Calculated properties

hexagonal Sb<sub>2</sub>GaP<sub>3</sub> (space group No. 187) was studied in MACE-MPA-0 (machine-learned potential), where its elastic constant C11 equals 41.75 GPa, its elastic constant C12 equals 59.01 GPa, its elastic constant C13 equals 24.98 GPa, its elastic constant C33 equals 65.00 GPa and its elastic constant C44 equals 12.57 GPa. A nanosheet of nickel phosphorus trisulfide was studied in optB88-vdW (remark: doubtful), where its density of states within about 0.2 eV of the Fermi level equals 0.723 states/eV per atom. monoclinic PtNi<sub>5</sub>Ge<sub>2</sub>Si<sub>4</sub> (space group No. 6) (under biaxial strain of +3% in the (010) plane, other dimensions fixed) was studied in PBEsol, where its mean distance to the nearest neighbour equals 2.395 Å, its shortest distance from Si to its first shell of neighbours equals 2.336 Å and its longest distance from Si to its first shell of neighbours equals 2.842 Å. tetragonal Pb<sub>3</sub>SnRu<sub>2</sub>O<sub>9</sub> (space group No. 123) (under biaxial strain of +2% in the (100) plane, other dimensions fixed) was studied in PET-OMat-S (machine-learned potential), where its energy relative to the unstrained cell equals 10.94 meV/atom and its mean in-plane stress, positive in tension equals 6.237 GPa. Within PBE, tetragonal W<sub>2</sub>AuAl<sub>5</sub> (space group No. 123) (remark: doubtful) is found to have a density of states within about 0.2 eV of the Fermi level of 0.206 states/eV per atom. Within PBE, orthorhombic GaAlNAs (space group No. 25) (lattice fixed to that of GaAlNP) is found to have a density of states within about 0.2 eV of the Fermi level of 0.142 states/eV per atom. tetragonal In<sub>3</sub>Al<sub>2</sub>P<sub>5</sub> (space group No. 119) (-1% equibiaxial strain in (001)) was studied in GFN1-xTB (tight binding), where its volume equals 24.2 Å³/atom. hexagonal tungsten diselenide (space group No. 194) (lattice fixed to that of WS<sub>2</sub>) was studied in rev-vdW-DF2, where its bulk modulus equals 116 GPa. In the lab, unstrained WSe2 (P63/mmc) shows a bulk modulus of 72 GPa. trigonal ZrPt<sub>2</sub>Se<sub>6</sub> (space group No. 164) (-2% [1-100] uniaxial strain) was studied in PBE+D3(BJ), where its lattice constant a equals 3.692 Å, its lattice constant c equals 16.00 Å, its density equals 8.288 g/cm³, its mean distance to the nearest neighbour equals 2.562 Å, its shortest distance from Se to its first shell of neighbours equals 2.499 Å and its longest distance from Se to its first shell of neighbours equals 2.693 Å. Within PBE, trigonal CdZnO<sub>2</sub> (space group No. 156) (remark: doubtful: so small a gap may close between the k-points) is found to have a computed band gap of 0.07 eV. rocksalt scandium nitride was studied in LDA, where its computed band gap equals 0.00 eV. Experimentally, ScN (Fm-3m) has a band gap of 1.2 eV (rock salt, ARPES). rhombohedral CdSnS<sub>3</sub> (space group No. 160) (+3% [1-100] uniaxial strain) was studied in PBE+D3(BJ), where its computed band gap equals 0.00 eV. Within SCAN, trigonal Pb<sub>3</sub>PSb (space group No. 156) (P = 2 GPa) is found to have a computed band gap of 0.00 eV. Within MACE-MPA-0 (machine-learned potential), tetragonal Pb<sub>2</sub>TiHfO<sub>6</sub> (space group No. 123) (remark: without LO-TO splitting) is found to have a highest zone-center phonon frequency of 718 cm-1. Os4GeSi3 (space group R3) (+1.5% biaxial strain in the (11-20) plane) was studied in PBEsol (remark: doubtful), where its mean electron effective mass equals 1.71 m_e. Within PBE0@PBE, GeBi3SbSe7 (space group P3m1) (remark: doubtful: the step to a band edge, which was taken from another method's bands, may not hold here) is found to have a computed band gap of 0.97 eV. tetragonal TaVSe<sub>5</sub> (space group No. 107) was studied in PET-OMAD-S (machine-learned potential), where its volume equals 35.9 Å³/atom. Within PBEsol, SnSiO4 (space group I41md) (+2.4% biaxial strain in the (001) plane, other dimensions held) is found to have a hole mass (harmonic mean over directions) of 1.485 m_e, an energy relative to the unstrained cell of 12.94 meV/atom and a mean in-plane stress, positive in tension of 8.430 GPa. Within PBEsol, tetragonal Mn<sub>2</sub>CoPd (space group No. 123) (uniaxial ε_[001] = +2%, ε<sub>⊥</sub> = 0) is found to have a net magnetic moment of 2.26 μB/atom. Within PBEsol, trigonal CrTiPSb (space group No. 156) (P = 2 GPa) is found to have a net magnetic moment of 0.57 μB/atom. Within PBEsol, trigonal CoNiCu (space group No. 156) is found to have a lattice constant a of 2.462 Å, a lattice constant c of 6.098 Å, a density of 9.396 g/cm³ and a mean distance to the nearest neighbour of 2.434 Å. A sheet of MoTe2 (+4.8% uniaxial strain along a shortest lattice vector, other dimensions held) was studied in PBEsol, where its ionization energy equals 5.04 eV. ZnCdIn4Se8 (space group C2) was studied in r²SCAN, where its volume equals 28.4 Å³/atom. Ag3Cu3Sn2 (space group Pm) was studied in PBEsol, where its volume equals 16.1 Å³/atom. tetragonal Ba<sub>2</sub>ZrTiO<sub>6</sub> (space group No. 107) (lattice fixed to that of Pb<sub>2</sub>ZrTiO<sub>6</sub>) was studied in WC, where its computed smallest direct gap equals 2.384 eV. monoclinic Ga<sub>2</sub>Al<sub>2</sub>N<sub>3</sub>As (space group No. 6) (+1% [100] uniaxial strain) was studied in PBEsol, where its longest distance from Al to its first shell of neighbours equals 2.006 Å and its mean transverse strain equals -0.217 %. CsAuBr₂Cl (space group Cm) (pressurized to 1 GPa) was studied in PBEsol, where its volume equals 30.3 Å³/atom. monoclinic Pb<sub>3</sub>Hg<sub>2</sub>Te<sub>5</sub> (space group No. 12) (-2.4% equibiaxial strain in (100)) was studied in PBEsol, where its lattice constant a equals 14.93 Å, its lattice constant b equals 4.349 Å, its lattice constant c equals 10.55 Å, its density equals 9.157 g/cm³, its mean distance to the nearest neighbour equals 3.051 Å and its shortest distance from Pb to its first shell of neighbours equals 3.144 Å. tetragonal Sr<sub>2</sub>NbTiO<sub>6</sub> (space group No. 87) was studied in PBE, where its lowest optical phonon at the zone centre (negative if imaginary) equals 27.58 cm⁻¹. Within PBEsol, rhombohedral yttrium orthoaluminate (space group No. 167) is found to have a computed band gap of 5.03 eV. Within RPBE, orthorhombic Mg<sub>2</sub>Hg<sub>3</sub>Te<sub>5</sub> (space group No. 44) is found to have a computed band gap of 0.52 eV. Within rSCAN, rocksalt hafnium nitride (space group No. 225) is found to have an elastic constant C44 of 131.1 GPa, a Poisson's ratio (Hill average) of 0.254, a longitudinal speed of sound in a polycrystal of 6.125 km/s, a transverse speed of sound in a polycrystal of 3.516 km/s and an elastic Debye temperature of 515.9 K. When HfN (Fm-3m) is measured, the C44 is 150 GPa (rock salt), the Poisson's ratio is 0.28 (sound velocity) and the Debye temperature is 291 K (NaCl type, 298 K, diffraction, X-ray Debye-Waller factors).